Computed values

[PBE] cubic perovskite BTO, biaxially strained by +2.4% in the (110) plane: density = 5.776 g/cm³, mean distance to the nearest neighbour = 2.184 Å, shortest distance from Ba to its first shell of neighbours = 2.803 Å, longest distance from Ba to its first shell of neighbours = 2.908 Å, strain normal to the (110) plane = -1.290 %; vs lab value: unstrained BaTiO3 (cubic, Pm-3m): density = 6.02 g/cm³
[PBE] Ta2NbCN2 in Cm: density = 11.63 g/cm³, mean distance to the nearest neighbour = 2.103 Å, lattice constant a = 10.52 Å, lattice constant b = 5.859 Å, lattice constant c = 5.267 Å, β of the conventional cell = 119.5 °
[r2SCAN] PdCo2NiSi8 in #12: density = 5.285 g/cm³, mean distance to the nearest neighbour = 2.301 Å, lattice constant a = 12.73 Å, lattice constant b = 3.797 Å, lattice constant c = 6.680 Å, β of the conventional cell = 98.88 °
[PBE] TiRhAl in #156: density = 6.380 g/cm³, mean distance to the nearest neighbour = 2.632 Å, lattice constant a = 2.899 Å, lattice constant c = 6.354 Å, mean distance from the Rh site to its 12 nearest neighbours = 2.766 Å
[PBEsol] In3GaAl2N6 in #156: density = 5.836 g/cm³, mean distance to the nearest neighbour = 1.993 Å, lattice constant a = 3.318 Å, lattice constant c = 16.48 Å, mean distance from the N site to its 4 nearest neighbours = 2.045 Å
[LDA] Mn3RhN in #221 (remark: doubtful: a missing or small moment may come from starting with too little spin, or none): density = 9.372 g/cm³, mean distance to the nearest neighbour = 1.994 Å, lattice constant a = 3.682 Å, mean distance from the Mn site to its 2 nearest neighbours = 1.841 Å
[PBEsol] B4AlNSb4 in #160: density = 5.685 g/cm³, mean distance to the nearest neighbour = 2.089 Å, lattice constant a = 3.606 Å, lattice constant c = 44.47 Å, mean distance from the Sb site to its first shell of neighbours = 2.244 Å
[r2SCAN+rVV10] ZnSn3O4 in #99: density = 5.916 g/cm³, mean distance to the nearest neighbour = 2.127 Å, lattice constant a = 3.815 Å, lattice constant c = 9.362 Å, mean distance from the Zn site to its 4 nearest neighbours = 1.982 Å
[PBE] TaNiSi4 in R-3m: density = 6.479 g/cm³, mean distance to the nearest neighbour = 2.373 Å, lattice constant a = 3.700 Å, lattice constant c = 22.82 Å, mean distance from the Ta site to its 8 nearest neighbours = 2.658 Å
[PBEsol] B2 YAu in #221: density = 10.64 g/cm³, mean distance to the nearest neighbour = 3.072 Å, lattice constant a = 3.547 Å, mean distance from the Au site to its 8 nearest neighbours = 3.072 Å; vs lab value: a = 3.559 Å (diffraction)
[PBE] Ag2PtGa in F-43m: density = 12.11 g/cm³, mean distance to the nearest neighbour = 2.776 Å, lattice constant a = 6.412 Å, mean distance from the Ag site to its 8 nearest neighbours = 2.776 Å
[PBEsol] α-CTa2 in P-3m1: density = 15.19 g/cm³, mean distance to the nearest neighbour = 2.180 Å, lattice constant a = 3.096 Å, lattice constant c = 4.924 Å, mean distance from the Ta site to its 3 nearest neighbours = 2.180 Å; vs lab value: density = 15.2 g/cm³, a = 3.104, c = 4.939 Å (anti-CdI2 type, neutron powder diffraction)